compound, symmetry, system, measured, functional, volume per atom [Å^3/atom]
TaP, "I41md, No. 109", "ε_[001] = -1.2%, uniaxial", -, vdW-DF2, 16.9
ScPd2Ga, "P63/mmc, No. 194", -, ScPd2Ga (Fm-3m): volume 15.97 Å³/atom (diffraction), HSEsol, 16.6
Pd3IrGeSi3, "R3, No. 146", -, -, DFT (PBEsol), 14.0
SeO2, P42/mbc, -, "volume 14.58 Å³/atom (139 K, diffraction)", r²SCAN+D3(BJ), 14.7